| Compound | Symmetry | System | Functional | Remark | Result | lab value |
|---|---|---|---|---|---|---|
| wurtzite Si0.5Ge0.5 | P6_3mc | +2.4% isotropic strain within the (0001) plane | MACE-MPA-0 (machine-learned potential) | without LO-TO splitting | highest zone-center phonon 297 cm⁻¹ | Si0.5Ge0.5 (diamond-type random alloy, Fd-3m): highest zone-centre phonon 490 cm⁻¹ (film, 300 K, Raman scattering) |
| Li3Pb | Fm-3m | - | PET-MAD-S 1.6 (machine-learned potential) | - | shear modulus (Hill average) 16.17 GPa; Young's modulus (Hill average) 40.42 GPa; elastic constant C11 33.86 GPa; elastic constant C12 23.39 GPa; elastic constant C44 32.81 GPa; Poisson's ratio (Hill average) 0.249 | - |
| SnCdS2 | P4/mmm | - | PBEsol+SOC | - | density of states within about 0.2 eV of the Fermi level 0.195 states/eV per atom; mean Fermi velocity 6.425 10⁵ m/s | - |
| NbMnB2 | Amm2 | - | PET-OMat-S (machine-learned potential) | - | bulk modulus 237 GPa | - |
| YMn2GeC | Cmcm | non-spin-polarized | PBEsol | - | density of states within about 0.4 eV of the Fermi level 0.955 states/eV per atom; energy relative to the ferromagnetic start 71.75 meV per Mn atom | - |
| TaRu3 | Pm-3m | - | PET-OMat-S (machine-learned potential) | - | volume 14.8 Å³ per atom | - |
| TaNb2N3 | Pmn2_1 | -0.8% isotropic strain within the (001) plane | PBE | - | density of states within about 0.4 eV of the Fermi level 0.107 states/eV per atom; energy relative to the unstrained cell 3.348 meV/atom; mean in-plane stress, positive in tension -5.884 GPa | - |
| C15 MgZn2 | Fd-3m | started as Fd-3m | PBE | - | formation energy -0.13 eV per atom | MgZn2 (P63/mmc): formation enthalpy -32.7 kJ/mol (298 K, tin solution calorimetry) |
| WMoS4 | P-3m1 | on the lattice of WMoSe4 | rev-vdW-DF2 | - | mean distance to the nearest neighbour 2.447 Å; mean distance from the S site to its 3 nearest neighbours 2.447 Å | - |
| Ga4Al4NP7 | Cm | - | WC | - | calculated smallest direct gap 0.233 eV | - |
| ordered Cd0.5Hg0.5S0.5Se0.5 | P3m1 | [0001] axis strained uniaxially by -1.6% | PBEsol | - | energy relative to the unstrained cell 1.402 meV/atom; uniaxial stress, positive in tension -0.982 GPa | - |
| RhIrO4 | Pmn2_1 | +2.25% [100] uniaxial strain, lateral dimensions fixed | PBE | - | density of states within about 0.4 eV of the Fermi level 0.522 states/eV per atom | - |